Computed values

With DFT (r2SCAN), we obtain for CuAlO2 (space group I-42d) a net spin moment of 0.0 Bohr magnetons per atom.
With DFT (r2SCAN), we obtain for orthorhombic BaPbSi₂O₆ (space group Cmcm) a cell volume per atom of 16 Å³ per atom. In the lab, it shows a volume of 15.51 Å³/atom (296 K, diffraction).
With r2SCAN+rVV10, we obtain for trigonal LiMg₂Bi₂ (space group P3̄m1) a calculated density of 5.78 g/cm³, a formation energy with respect to competing phases of 114 meV/atom, an E_coh of 2.37 eV/atom and an electronic DOS g(E_F) of 0.65 per eV per atom.
Calculations on tetragonal Ni₈Pd (space group I4/mmm) with DFT (r2SCAN) yield a cell volume per atom of 11 Å³ per atom.
With DFT (r2SCAN), we obtain for orthorhombic SrVO₃ (space group C222₁) a shear modulus of 65 GPa and an elastic modulus (E) of 170 GPa. Measurements on SrVO3 (Pm-3m) find a shear modulus of 90 GPa and a Young's modulus of 224 GPa.
With DFT (r2SCAN), we obtain for trigonal MnOs₃Al₂ (space group P3̄m1) a largest local moment of 2.80 μB, a μ_0M of 0.00 T, an absolute value of the spin polarization at E_F of 0.00 % and a FM stabilisation energy against the most favourable competing order of -57 meV per magnetic atom.
With DFT (r2SCAN), we obtain for NpB12 (space group Fm-3m) a theoretical electronic band gap of 0.0 eV.
With DFT (r2SCAN), we obtain for trigonal NaTa₂CN₂ (space group P3̄m1) a calculated density of 10.11 g/cm³, a formation energy with respect to competing phases of 33 meV/atom, an E_coh of 6.64 eV/atom and an electronic DOS g(E_F) of 0.29 per eV per atom.
Calculations on a (010) slab of monoclinic ordered Ta₀.₅Nb₀.₅N (space group Pm) with DFT (r2SCAN) yield a γ_surf of 2.7 J m-2.
With DFT (r2SCAN), we obtain for monoclinic Mo₄Al₃Ge₅ (space group Pm) (remark: the magnetic order is undecided) a net spin moment of 0.0 Bohr magnetons per atom.
Calculations on Mo3O7F2 (space group C2) with DFT (r2SCAN) yield a net spin moment of 0.0 Bohr magnetons per atom.
With r2SCAN+rVV10, we obtain for AgAuGa2Te4 (space group I-4) a calculated density of 6.65 g/cm³, a formation energy with respect to competing phases of 21 meV/atom and an E_coh of 3.14 eV/atom.
Calculations on antiferroelectric orthorhombic NaNbO₃ (space group Pbcm) with DFT (r2SCAN) yield a net spin moment of 0.0 Bohr magnetons per atom.
With r2SCAN+rVV10, we obtain for rhombohedral Bi₂S₃ (space group R3̄m) a sliding barrier ΔE_slide of 2.11 meV/Å^2 and an energy barrier for interlayer sliding at the more resistant gap if two exist of 2.11 meV/Å^2.
Calculations on tetragonal ordered Hg₀.₅Cd₀.₅S (space group I4̄2d) with r2SCAN+rVV10 yield a net spin moment of 0.0 Bohr magnetons per atom.
Calculations on a (310) slab of tetragonal Zr₃W₄N₁₂ (space group P4/nbm) with DFT (r2SCAN) yield a γ_surf of 1.3 J m-2.
With r2SCAN with the gap of HSE06, with independent particles, we obtain for tetragonal Y₂IrAlH₁₂ (space group I4̄2d) an extinction coefficient k of the film at 193 nm of 1.55 and a refractive index n of the film at 193 nm of 2.26.
Calculations on Ni2Te (space group Pnma) with DFT (r2SCAN) yield a formation energy of 0.0 eV/atom.
Calculations on the (01-18) surface of Ti3W4C7 (space group R-3m) with DFT (r2SCAN) yield a γ_surf of 3.0 J m-2.
Calculations on a (101̄3) slab of hexagonal ZrNbN₂ (space group P6₃/mmc) with DFT (r2SCAN) yield a γ_surf of 1.6 J m-2.
Calculations on rhombohedral TlCuO₂ (space group R3̄m) with r2SCAN+U yield a calculated density of 8.18 g/cm³, a formation energy with respect to competing phases of 87 meV/atom and an electronic DOS g(E_F) of 0.14 per eV per atom.
With r2SCAN+rVV10, we obtain for triclinic Ca₄CoHf₅Ti₅TaO₂₈ (space group P1) a cell volume per atom of 11 Å³ per atom.
Calculations on LiLaPt2O4 (space group P42/mmc) (temperature: 300) with Boltzmann equation in PET-MAD, on a structure that the potential relaxed and DFT didn't yield a directionally averaged lattice contribution to the thermal conductivity at 300 K (MLFF + BTE) of 10.10 W/(m·K), a BTE-calculated κ_latt in the direction of easiest heat flow at 300 K (ML interatomic potential) of 17.40 W/(m·K), a lattice thermal conductivity along the least conductive direction at 300 K (BTE, machine-learned potential) of 6.45 W/(m·K), a κ_L,max/κ_L,min at 300 K (MLIP, BTE) of 2.70, a MLIP-BTE average κ_lat at 300 K with no isotope scattering of 10.41 W/(m·K) and an average phonon linewidth as a percentage of frequency at 300 K from a BTE calculation with a machine learning potential (MLP) of 1.43 %.
Calculations on cubic Ba₂AlPaO₆ (space group Fm3̄m) with DFT (r2SCAN) yield a formation energy of -3.5 eV/atom.